DFT results

With PET-OMat-S (machine-learned potential), we obtain for rhombohedral C1 Mo1 N1 Nb1 (space group R3m) a volume of 10.9 Å³/atom. Calculations on monoclinic Cu2 Hg1 S1 Se1 Si1 Te2 (space group Cm) with DFT (r2SCAN) yield a volume of 24.5 Å³/atom. Calculations on PbWO4 (space group Cmcm) with DFT-PBEsol yield a volume of 13.9 Å³/atom. Measurements on PbWO4 (I41/a) find a volume of 15.04 Å³/atom (290 K, diffraction). Calculations on monoclinic Au5 Cr1 (space group C2/m) with HISS (remark: not the ground state) yield a volume of 17.4 Å³/atom. Calculations on cubic perovskite SrSiO₃ (+1.5% uniaxial strain along [110]) with DFT-PBEsol yield a volume of 9.8 Å³/atom. As measured, unstrained SrSiO3 (C2/c) has a volume of 14.87 Å³/atom (293 K, diffraction). With PBEsol+SOC, we obtain for trigonal Nb1 P2 Ti1 (space group P3̄m1) a volume of 15.4 Å³/atom. With MACE-MPA-0 (machine-learned potential), we obtain for SrCaAu2Ga2 (space group P-3m1) a volume of 24.0 Å³/atom. With AM05, we obtain for cubic Re1 Ta1 (space group Pm3̄m) a volume of 15.9 Å³/atom.